* Mn2PBr in P3m1: rev-vdW-DF2 mean Fermi velocity 1.753 10⁵ m/s, largest spin moment on one atom 3.477 μB
* tetragonal hafnium germanate in P4̄m2: PBE0 computed smallest direct gap 3.152 eV
* cubic lead(II) zirconate: HSEsol computed band gap 3.40 eV
* trigonal ordered Cd₀.₅Zn₀.₅Te in P3m1, (0001) biaxial strain, ε = -1.6%: DFT (PBE) strain normal to the (0001) plane 1.000 %
* tetragonal Mg₃Cu₂O₅ in I4/mmm: DFT (PBE) computed band gap 0.00 eV
* TiSnS2Se2, sheet, on the lattice of HfSnS2Se2: DFT (PBE) mean distance to the nearest neighbour 2.542 Å, height between the outermost atoms 3.111 Å, mean distance from the Ti site to its 6 nearest neighbours 2.569 Å
* cubic K3Sb in Fm-3m, at 2 GPa: DFT (PBE) volume 34.8 Å³/atom; vs expt.: K3Sb (Fm-3m) at ambient pressure: volume = 38.29 Å³/atom (diffraction)
* rhombohedral ordered NiHf₀.₅Ti₀.₅O₃ in R3, (0001) biaxial strain, ε = +0.8%: DFT (PBEsol) volume 10.5 Å³/atom
* monoclinic ordered Al₀.₆In₀.₄As₀.₆Sb₀.₄ in Cm: DFT (PBEsol) formation energy -0.21 eV/atom
* tetragonal BaPdAgIn₂ in I4mm: DFT (PBEsol) density 7.753 g/cm³, mean distance to the nearest neighbour 2.883 Å, lattice constant a 4.580 Å, mean distance from the Pd site to its 5 nearest neighbours 2.728 Å
* orthorhombic InGa₂N₃ in Cmc2₁, under uniaxial strain of -1.5% in the [100] direction: DFT (PBEsol) lattice constant a 3.230 Å, lattice constant b 17.27 Å, lattice constant c 5.379 Å, density 6.560 g/cm³, mean distance to the nearest neighbour 1.972 Å, shortest distance from Ga to its first shell of neighbours 1.930 Å
* orthorhombic ordered SrHf₀.₅Ti₀.₅O₃ in Amm2: DFT (r2SCAN) (remark: doubtful: it includes the strain energy of another functional's geometry) formation energy -3.59 eV/atom